According to DFT (PBEsol), In3Ga2Al2As7 in R3m (on the lattice of In3Ga2Al2Sb7) (remark: without LO-TO splitting) has a highest-frequency Γ mode without LO–TO splitting of 285 cm^-1.
According to DFT (r2SCAN), Sr2Y2LiAgSe6 in Amm2 (remark: without LO-TO splitting) has a highest-frequency Γ mode without LO–TO splitting of 405 cm^-1.
According to AM05, Mg2Pb3 in R-3m has a volume per atom of 27 Å3/atom.
According to DFT (PBEsol), MoW3 in P2/m has a room-temperature resistivity of 5 micro-ohm cm.
At the PBEsol+SOC level, T′-La2PdO4 in I4/mmm (on the lattice of La2CuO4) shows a DOS near EF (about ±0.2 eV) of 0.429 states/eV per atom.
At the DFT (r2SCAN) level, RbIn2ClBr2 in I4/mmm (with the lattice vectors of KIn2ClBr2) shows a nearest-neighbor distance averaged over all atoms of 3.230 Å and an average nearest-neighbor distance at the 6-coordinate Rb site of 3.308 Å.
According to HISS, Ga2Al2As2PSb in P2 has a directionally averaged hole effective mass (harmonic mean) of 0.223 mₑ, a polycrystalline shear modulus in the Voigt-Reuss-Hill approximation of 47.85 GPa, a Hill-averaged Young's modulus of 119.0 GPa, a max. Γ phonon freq. (computed cell) of 406.1 cm^-1, a ΔE_mix vs. Cmm2 Ga2Al2As3Sb and Cmm2 Ga2Al2P3Sb of 3.040 meV/atom and a Voigt-Reuss-Hill Poisson ratio ν_VRH of 0.243.
According to TASK, Bi2TeS3 in P1 has an average electron effective mass of 0.36 mₑ.
According to MS1, TaFePtPd in I-4m2 has a DOS near EF (about ±0.2 eV) of 0.460 states/eV per atom, a ⟨vF⟩ of 4.082 10⁵ m/s, a spin polarization around the Fermi energy of -32.01 % and a largest local magnetic moment (spin contribution) of 2.222 Bohr magnetons.
At the r2SCAN+rVV10 level, LiCa2La3Co3Cu3 in C2 shows a ΔHf of 0.1 eV/atom.
At the DFT (PBEsol) level, TiWPtAl3 in Amm2 (-3% uniaxial strain along [010]) shows a volume per atom of 15 Å3/atom.
At the DFT-LDA level, Y2AsO2 in I4/mmm shows a DOS near EF (about ±0.2 eV) of 0.154 states/eV per atom.
At the MACE-MPA-0 (machine-learned potential) level, MgScAu2Si2 in P-6m2 (remark: without LO-TO splitting) shows a highest-frequency Γ mode without LO–TO splitting of 270 cm^-1.
According to DFT (r2SCAN), Pd6CuAu2Zn3 in Cmmm (remark: without LO-TO splitting) has a highest-frequency Γ mode without LO–TO splitting of 218 cm^-1.
At the WC level, CsICl2 in P63/mmc shows a computed lowest direct band-gap energy E_dir of 2.240 eV.
At the DFT (PBEsol) level, ZrRuCoP2 in I-4m2 shows an incompressibility of 225 GPa.
According to DFT-LDA, ZrRhNiZn in F-43m has a ΔHf of -0.5 eV/atom.
At the hybrid DFT (HSE06) level, Ga2S2Se in Cc (-1% biaxial strain in the (001) plane) shows a unit-cell parameter a of 11.34 Å, a lattice parameter b of 6.616 Å, a length of lattice vector c of 7.230 Å, a D_calc of 4.033 g cm⁻³, a nearest-neighbor distance averaged over all atoms of 2.274 Å and a distance from gallium to the closest atom in its first coordination shell of 2.205 Å.
At the SCAN level, VPtGa in F-43m shows a ΔHf of -0.8 eV/atom.
At the DFT-LDA level, MgHfPd2 in Fm-3m (remark: without LO-TO splitting) shows a highest-frequency Γ mode without LO–TO splitting of 277 cm^-1.
According to r2SCAN-L, K2AuF in R-3m has an average electron effective mass of 0.51 mₑ.
According to optB88-vdW, Ba3HfZr2O9 in P-3m1 (+2.25% [0001]/[11-20] shear strain) has a computed lowest direct band-gap energy E_dir of 3.497 eV.
According to hybrid DFT (HSE06), CoMn2Ni in P4/mmm (with the lattice vectors of CoPt2Ni) (remark: without LO-TO splitting) has a highest-frequency Γ mode without LO–TO splitting of 276 cm^-1.
At the PET-OMat-S+D3(BJ) (machine-learned potential) level, RbLiSnCl6 in P312 (under biaxial strain of +0.8% in the (0001) plane) shows a lowest zone-center optical phonon frequency (negative if imaginary) of 44.69 cm^-1.
At the HSE06+D3 level, gallium monosulfide in R-3m shows a computed bandgap of 2.6 eV. In the lab, GaS (3-layer polytype, R-3m) shows a band gap of 2.55 eV (film, room-temperature photoluminescence).
At the DFT (r2SCAN) level, Mg6HgO7 in Immm shows a ΔHf of -2.6 eV/atom.
According to DFT (PBEsol), YZrTaO6 in P4_2nm has a lowest zone-center optical phonon frequency (negative if imaginary) of 67.90 cm^-1, an average electronic part of the relative permittivity of 4.977, a static refractive index n(0) averaged over directions of 2.231 and a linear birefringence (e-ray index minus o-ray index) of 0.099.
According to vdW-DF-cx, NbTaMo4 in Cmm2 has a computed bandgap of 0.0 eV.
At the DFT (PBEsol) level, NaInSiO4 in I-4 shows a polycrystalline shear modulus in the Voigt-Reuss-Hill approximation of 19.41 GPa, a Hill-averaged Young's modulus of 51.02 GPa, a c11 of 66.94 GPa, a c12 of 33.07 GPa and a c13 of 38.33 GPa.
At the PBEsol+DMFT level, LiNi2P2 in I4/mmm (under biaxial strain of +3% in the (001) plane) shows a maximum long-time d-shell magnetic moment in the paramagnetic phase of 0.063 Bohr magnetons, a maximum equal-time d-shell moment of 0.994 Bohr magnetons and a quasiparticle mass enhancement of 1.224.
According to hybrid DFT (HSE06), LaAlSe2 in P21/m has a computed bandgap of 1.2 eV.
According to DD-r2SCANH, C3FN in P2_1/m has a computed lowest direct band-gap energy E_dir of 8.537 eV.